Compound; Space group; System; Theory; Remark; Result; measured
GeSi2; P3m1; -; DFT (r2SCAN); -; "elastic stiffness c33 195.1 GPa; elastic stiffness c44 59.68 GPa; Hill-averaged Poisson ratio 0.204; empirically estimated Vickers hardness 9.972 GPa; longitudinal sound velocity vl (polycrystalline) 7.213 km/s; transverse sound velocity vt of the polycrystalline aggregate 4.399 km/s"; -
Sr2ZrRuO6; I4/m; -; DFT-PBEsol; -; "electronic DOS in a window of about ±0.2 eV centered on the Fermi energy 0.260 states/eV per atom; spin polarization near EF -90.79 %; largest local spin magnetic moment μ_spin 1.388 μB"; -
FeNi2Te4; Fd-3m; -; DFT-PBEsol; -; calculated energy band gap 0.00 eV; -
SrMnSbF; P4/nmm; -3% uniaxial deformation along [001]; DFT-PBEsol; -; average Poisson strain 1.005 %; -
V3B4; Immm; +1.6% biaxial strain in the (001) plane, other dimensions held; DFT-PBEsol; -; "mean nearest-neighbor separation 1.963 Å; d_min(B–first shell) 1.730 Å; maximum distance from B to its first-shell neighbors 1.771 Å"; -
ordered Sn0.5Ge0.5O; P4/nmm; +3% strain along [110], no Poisson relaxation; PBE0@PBE; -; calculated energy band gap 2.39 eV; -
GdNi5; P6/mmm; -; SevenNet-l3i5 (machine-learned potential); -; cell volume per atom 13.6 Å³ per atom; volume 13.76 Å³/atom (diffraction)
hexagonal WN; P-6m2; -; SevenNet-0 (machine-learned potential); -; bulk modulus K 391 GPa; bulk modulus 342 GPa (powder, hydrostatic volume compression)
Cd2ZnTe3; P3m1; -; DFT-PBE; -; calculated smallest valence-to-conduction band gap at the same k-point 0.579 eV; -
antifluorite Na2Se; -; -; DFT (r2SCAN); -; "density 2.675 g/cc; mean nearest-neighbor separation 2.932 Å; unit-cell edge length a 6.770 Å; ⟨d⟩ from the Na site to its 4 NNs 2.932 Å"; density 2.625 g/cm³ (C1), a = 6.81 Å (fluorite, X-ray diffraction)
ordered W0.25Mo0.75S2; P-6m2; -; rSCAN; -; calculated smallest valence-to-conduction band gap at the same k-point 1.465 eV; -
ordered Cd0.6Zn0.4O; R-3m; -; PW91; doubtful; electronic DOS in a window of about ±0.2 eV centered on the Fermi energy 0.021 states/eV per atom; -
AgCuSn; I4/mmm; -; DFT-PBEsol; -; electronic DOS in a window of about ±0.2 eV centered on the Fermi energy 0.322 states/eV per atom; -
BaHfNi4Al6; P6/mmm; -3% strain along [1-100], no Poisson relaxation; DFT-PBEsol; -; "mean nearest-neighbor separation 2.529 Å; d_min(Ni–first shell) 2.421 Å; maximum distance from Ni to its first-shell neighbors 2.563 Å"; -
Ta2GeTe; Imm2; (010) in-plane biaxial strain of +3%; DFT-PBEsol; -; cell volume per atom 19.6 Å³ per atom; -
Pb2HfTiS6; Pmm2; at p = 6 GPa; CHGNet 0.3.0 (machine-learned potential); -; cell volume per atom 22.1 Å³ per atom; -
InSe; -; nanosheet; PET-OMAD-S (machine-learned potential); -; frequency of the lowest Γ-point optical mode (negative values denote imaginary frequencies) 29.47 cm^-1; -
PbSi5; P3m1; +1.2% uniaxial deformation along [0001]; DFT-PBEsol; -; average Poisson strain -0.297 %; -
Ga2InP2Sb; P3m1; -; DFT (r2SCAN); -; frequency of the lowest Γ-point optical mode (negative values denote imaginary frequencies) 42.39 cm^-1; -
MgGeN2; R3m; -; DFT-PBEsol; doubtful: the gap is so narrow that the bands may be inverted; orientationally averaged effective hole mass (harmonic average) 0.290 m_e; -
cubic SrSnO3; Pm-3m; -2% uniaxial strain along [001]; rev-vdW-DF2; -; cell volume per atom 13.8 Å³ per atom; unstrained SrSnO3 (Pnma): volume 13.07 Å³/atom (diffraction)
ordered Ge0.25Si0.75O2; C2; -0.8% uniaxial deformation along [010]; DFT (r2SCAN); -; average electron effective mass 0.58 m_e; -
ordered Ta0.5Nb0.5C; P-6m2; -; DFT-PBEsol; -; "ρ0λ within the basal plane 10.90 10⁻¹⁶ Ω m²; c-axis resistivity–mean free path product 5.840 10⁻¹⁶ Ω m²"; -
KSrNbPO6; F-43m; -; AM05; -; electronic DOS in a window of about ±0.2 eV centered on the Fermi energy 0.387 states/eV per atom; -